DFT results

Q: What does PBE give for monoclinic Br1 Ge1 I2 Rb1 (space group Cm, #8) (+3.6% strain along the [001] axis, no transverse cell relaxation)?
A: The electron effective mass is 0.51 electron masses.

Task: estimate the PET-MAD-S 1.6+D3(BJ) (machine-learned potential) result for monoclinic Ge3 O8 Si1 (space group C2, #5) (-0.8% equibiaxial strain in (010)).
Answer: energy relative to the unstrained cell 0.276 meV/atom and mean in-plane stress, positive in tension -0.382 GPa

Q: What does PBEsol give for tetragonal LuBa₂Cu₃O₆ (lutetium barium copper oxide) (space group P4/mmm, #123) (-1% equibiaxial strain in (110))?
A: The volume is 14 Å³ per atom.
Measurements on unstrained LuBa2Cu3O6 (P4/mmm) find a volume of 14.55 Å³/atom (diffraction).

Task: estimate the PW91 result for Sc2InAl2N5 (space group C2/m).
Answer: volume 11 Å³ per atom